First-principles data

Calculations on monoclinic W₄S₇Te (Pm) with HSE06+D3(BJ) yield a calculated largest eigenvalue gap in the neighborhood of the Fermi level of 1.139 eV and a calculated E_gap (HOMO-LUMO) of 1.139 eV.

With GLLB-SC, we obtain for β-OsP₄ a calculated minimum vertical band gap of 2.230 eV. When it is measured, the band gap is 0.6 eV (h, triclinic, powder, 450 to 500 K, thermal gap, twice the resistivity activation energy, resistivity vs temperature).

Calculations on a (101) slab of tetragonal Pd₅Ag (P4/mmm) (10.7 Å film) with EAM (force field) yield a specific surface energy of 1.62 J/m^2.

Calculations on a neutral copper-on-silver antisite (CuAg) (site 2 of 4) in monoclinic Ag₇Cu₂ (C2/m) (27-atom cell) with GGA-PBEsol (remark: doubtful) yield a DOS near E_F (about ±0.4 eV) of 0.259 states/eV per atom.

With HSEsol, we obtain for a phosphorus atom occupying a carbon lattice site (P(C)) (site 4 of 4) in rhombohedral Ta₅V₂C₇ (R3̄m) (14.3% P) a DOS near E_F (about ±0.4 eV) of 0.328 states/eV per atom.

Calculations on tetragonal Sr₂IrPt₃Al₄ (P4̄m2) with MS0 yield a DOS near E_F (about ±0.4 eV) of 0.445 states/eV per atom.

Calculations on the (101) surface of Sc3NiZn2 (P4/mmm) (12.3 Å film) with HISS yield a work function φ of 3.14 eV.

Calculations on a neutral vacancy on the calcium sublattice (VCa) (14-fold site) in trigonal Ca₉Sn₃O₂ (P3̄m1) (28-atom cell, from the pure elements) with HSE (remark: doubtful: it includes the strain energy of another functional's geometry) yield a ΔE_f of 1.82 eV.

Calculations on a neutral vacancy on the selenium sublattice (VSe) in a sheet of Ni₅GaSe₂ (32-atom cell, from the pure elements) with r2SCAN+rVV10 (remark: doubtful: it includes the strain energy of another functional's geometry) yield a ΔE_f of 2.88 eV.

Calculations on Ca3Cu4Ga4 (I-43m) with GGA-PBEsol (remark: without LO-TO splitting) yield an ω_max(Γ) of 291 1/cm.

With HSE, we obtain for a neutral selenium-on-sulfur antisite (SeS) in tetragonal Pb₂SSe (P4/nmm) (32-atom cell) a calculated largest eigenvalue gap in the neighborhood of the Fermi level of 0.745 eV and a calculated E_gap (HOMO-LUMO) of 0.745 eV. As measured, undoped PbS0.5Se0.5 (alloy, Fm-3m) has a band gap of 0.33 eV (300 K).

Calculations on an iron atom occupying an iridium lattice site (FeIr) in half-Heusler ZrIrAs (1 in 8) with r2SCAN+SOC yield a net spin magnetic moment per cell of 0.991 Bohr magnetons, a max. atomic spin moment m_s of 1.361 Bohr magnetons and a max. abs. orbital moment on a single atom of 0.016 Bohr magnetons.

With GGA-PBEsol, we obtain for a (001) slab of monoclinic Ca₃Co₄Ga₂ (C2/m) (7.7 Å film) a specific surface energy of 1.21 J/m^2.

With r²SCAN, we obtain for tetragonal Cs₂KRbHg₂Te₂ (P4₂22) a CBM effective mass of 0.51 m₀.

With rev-vdW-DF2, we obtain for AuCu2InS4 (I-42m) (remark: doubtful: the average over energy may be far from the value at the Fermi level itself, and can even change the other way) a DOS near E_F (about ±0.4 eV) of 0.583 states/eV per atom.

With GGA-PBEsol, we obtain for tetragonal Co₆Zn₂C (P4/mmm) a DOS near E_F (about ±0.4 eV) of 1.156 states/eV per atom, a spin polarization ratio near the Fermi energy of -62.61 % and a max. atomic spin moment m_s of 1.532 Bohr magnetons.

Calculations on a thin (0001)-oriented layer of V (about 11 Å thick) with r²SCAN yield a calculated band gap of 0.00 eV.

With optB88-vdW, we obtain for a (112̄0) slab of trigonal Ag₂Al₇ (P3̄1m) (10.2 Å film) a DOS near E_F (about ±0.2 eV) of 0.329 states/eV per atom.

With SevenNet-l3i5+D3(BJ) (machine-learned potential), we obtain for tetragonal GaMoO₄F (P4/nmm) a B_0 of 94 GPa.

With GGA-PBEsol, we obtain for a (101̄1) slab of rhombohedral MoPd₄ (R3̄m) (9.5 Å film) a specific surface energy of 2.12 J/m^2.

With r2SCAN+D3(BJ)-ATM, we obtain for a neutral vacancy on the indium sublattice (VIn) in tetragonal Sc₂InN₃ (P4/mmm) (48-atom cell, from the pure elements) a ΔE_f of 5.11 eV.

Calculations on a carbon atom occupying a germanium lattice site (CGe) in B20 RuGe (P2₁3) (1 in 16) with r²SCAN yield a unit-cell parameter a of 4.836 Å, an average nearest-neighbor distance at the 13-coordinate dopant site of 2.746 Å and a ΔV/V (per-atom volumes) of -1.115 %.

With SG4, we obtain for a (001) slab of orthorhombic UMoC₂ (Pnma) (11.0 Å film) a DOS near E_F (about ±0.2 eV) of 1.193 states/eV per atom.

With HSEsol, we obtain for a (101̄1) slab of AlB2-type MgB₂ (P6/mmm) (10.6 Å film) a DOS near E_F (about ±0.2 eV) of 0.188 states/eV per atom.

With GGA-PBEsol, we obtain for LaScZn2 (P4/mmm) a B_0 of 65 GPa.

Calculations on a (110) slab of tetragonal Y₂AuAg₃ (P4mm) (7.8 Å film) with r²SCAN yield a work function φ of 3.60 eV.

With SOGGA, we obtain for a phosphorus atom occupying an oxygen lattice site (PO) (next to 2 Sc and 2 Y) in orthorhombic YSc₂O₄ (Cmcm) (1 in 24) (remark: doubtful: it includes the strain energy of another functional's geometry) an energy of substitution of 5.44 eV.

With GGA-PBEsol, we obtain for Tl2CdTiO4 (I-4) a V/N of 18.1 Å3/atom.

Calculations on Ru substituting for Fe in ScMnFe4 (F-43m) (1 in 16) with r²SCAN yield a unit-cell parameter a of 6.940 Å, an average nearest-neighbor distance at the 6-coordinate dopant site of 2.495 Å and a ΔV/V (per-atom volumes) of -0.511 %.

With optPBE-vdW, we obtain for orthorhombic Ti₅VGa₆ (Immm) a DOS near E_F (about ±0.4 eV) of 0.696 states/eV per atom.

With r2SCAN+rVV10, we obtain for a neutral vacancy on the nickel sublattice (VNi) (12-fold site) in tetragonal CeNi₉Si₂ (I4₁/amd) (24-atom cell) a DOS near E_F (about ±0.4 eV) of 1.120 states/eV per atom.

Calculations on Mg substituting for Ga (site 1 of 2) in InGa2Al2Sb5 (Cm) (1 in 6) with r2SCAN+rVV10 (remark: doubtful) yield an energy of substitution of 0.13 eV.